Calculated properties

[r²SCAN+rVV10] CsSr2Br5 (space group Immm): calculated energy gap = 4.52 eV
[r²SCAN+U] CuMg30VO32 (space group Pmmm): spontaneous magnetization = 0.039 T
[r²SCAN+rVV10 shifted to the HSE06 gap] Na2SrP2S6·8H2O (space group C2/c): long-wavelength index of refraction = 1.85, ε∞ = 3.42, optical constant n at 589 nm = 1.89, optical birefringence (λ → ∞) = 0.050, birefringence at 589 nm = 0.052, Abbe number (νd) = 26
[r2SCAN] La2SeF4 (space group P42/mnm): in-plane (ab) hole effective mass = 8.1 m0, hole effective mass along c = 0.73 m0
[r²SCAN+U shifted to the HSE06 gap] Fe2MoO4 (space group C2/m): calculated blueshift of the absorption onset from the bandgap = 0.04 eV, threshold energy for direct absorption of 10 per micrometer = 2.15 eV, coefficient of direct absorption for 589 nm light = 8.2 per μm, ideal solar cell efficiency η (thickness L = 0.5 μm, direct absorption) = 26.5 %
[r2SCAN] ScTiIr (space group P6̄2m): L* = 73, color coordinate a* = 2, colour coordinate b* = -2, C* = 3
[r2SCAN] NbAs (space group Pnma) (remark: metallic, and in good metals electrons carry most of the heat): bulk/shear modulus ratio = 1.86, longitudinal sound velocity = 5.67 km s⁻¹, shear wave velocity = 3.17 km s⁻¹, mean sound speed = 3.53 km s⁻¹, θ_Debye = 401 K, theoretical minimum κL = 0.97 W m-1 K-1 [experiment: NbAs (Weyl semimetal phase, I41md): Debye temperature 450 K (single crystal, calorimetric, thermal relaxation calorimetry)]
[r²SCAN+rVV10] Ba₂PtBi₅ (space group I4mm): unscreened free-carrier plasma energy ħω_p = 3.68 eV, minimum unscreened plasma energy over polarizations = 3.03 eV, first (lowest) plasmon energy = 10.18 eV, plasmonic figure of merit −ε′/ε″ at 633 nm = 0.26, αs (opaque sample) = 41 %, visible light transmittance of a 10 nm film = 31 %
[r2SCAN] ThGa₂ (space group P6/mmm): average Bader charge of Th = 1.57 e, average Bader charge of Ga = -0.79 e
[r²SCAN+rVV10] CeAgSb₂ (space group P4/nmm): volume-normalized absorption cross section of a small nanosphere in water (400–700 nm) = 14 μm²/μm³, volume-normalized absorption cross section of a small nanosphere in water (700–1350 nm) = 6.3 μm²/μm³
[r²SCAN+rVV10] LaPdSb (space group P6₃/mmc): reflectance (λ = 450 nm) = 43 %, reflectance (λ = 550 nm) = 41 %, reflectance (λ = 633 nm) = 54 %, reflectance (λ = 650 nm) = 55 %
[r2SCAN] Be₂GeSiP₄ (space group I4̄): in-plane (ab) hole effective mass = 0.39 m0, hole effective mass along c = 0.42 m0
[r2SCAN] LaPt₃Al₂ (space group Cmcm): average Bader charge of La = 1.71 e, average Bader charge of Pt = -1.93 e, average Bader charge of Al = 2.04 e
[r²SCAN+rVV10 shifted to the HSE06 gap] C13H13NO2S (space group P21): long-wavelength index of refraction = 1.83, ε∞ = 3.35, optical constant n at 589 nm = 1.90, optical birefringence (λ → ∞) = 0.355, birefringence at 589 nm = 0.413, Abbe number (νd) = 14
[r2SCAN] SrLaMg4Pt2 (space group Amm2): nearest-neighbour Mg–Pt distance = 2.75 Å, nearest-neighbour Sr–Pt distance = 3.05 Å, nearest-neighbour La–Pt distance = 3.11 Å
[r2SCAN] Zn6VO4(PO4)3 (space group P1): Vzz at the V nucleus = 3.00 ×10²¹ V/m², EFG asymmetry parameter η at the V site = 0.80, V NQCC (absolute value) = 3.77 MHz, maximum vanadium nuclear quadrupole resonance (NQR) frequency = 0.753 MHz
[r2SCAN] Ti₂MnIr₂AuAl₂ (space group P4̄m2): average Bader charge of Ti = 1.49 e, average Bader charge of Mn = -0.51 e, average Bader charge of Ir = -2.51 e, average Bader charge of Au = -1.34 e, average Bader charge of Al = 1.94 e
[r2SCAN] SrAgZn (space group P6̄m2): Vzz at the Sr nucleus = -2.35 ×10²¹ V/m², EFG asymmetry parameter η at the Sr site = 0.00, Sr NQCC (absolute value) = 17.3 MHz, maximum strontium nuclear quadrupole resonance (NQR) frequency = 2.88 MHz, Vzz at the Ag nucleus = 8.81 ×10²¹ V/m², EFG asymmetry parameter η at the Ag site = 0.00
[r2SCAN] EuCrTeO₆ (space group P3̄1c): energy above hull (E_hull) = 0.0 meV atom⁻¹, cohesive energy = 4.94 eV atom⁻¹, theoretical density = 6.16 g/cc, ΔHf (incl. SOC) = -2.164 eV atom⁻¹
[r2SCAN] Ca2YBiO6 (space group R-3): shear elastic modulus = 67.8 GPa, E = 172 GPa, transverse contraction ratio = 0.27, theoretical density = 5.51 g/cc, B = 121 GPa, universal elastic anisotropy (AU) = 0.17
[r²SCAN+rVV10] La₆AuSe₅ (space group C2/m): average Bader charge of La = 1.56 e, average Bader charge of Au = -1.93 e, average Bader charge of Se = -1.49 e
[r2SCAN] Y₆Mn₂In (space group Immm): number of 4d electrons per yttrium atom in filled states = 2.1, barycentre of the filled part of the Y 4d band referenced to the Fermi energy = -1.22 eV, number of 3d electrons per manganese atom in filled states = 5.6, barycentre of the filled part of the Mn 3d band referenced to the Fermi energy = -2.92 eV, number of 5s electrons per indium atom in filled states = 1.2, barycentre of the filled part of the In 5s band referenced to the Fermi energy = -5.64 eV
[r²SCAN+rVV10] Sr₃SnN (space group Pm3̄m): volume-normalized absorption cross section of a small nanosphere in water (400–700 nm) = 7.1 μm²/μm³, volume-normalized absorption cross section of a small nanosphere in water (700–1350 nm) = 18 μm²/μm³
[r2SCAN] Ca₂LaGaN (space group P4/mmm): formation energy = -0.84 eV atom⁻¹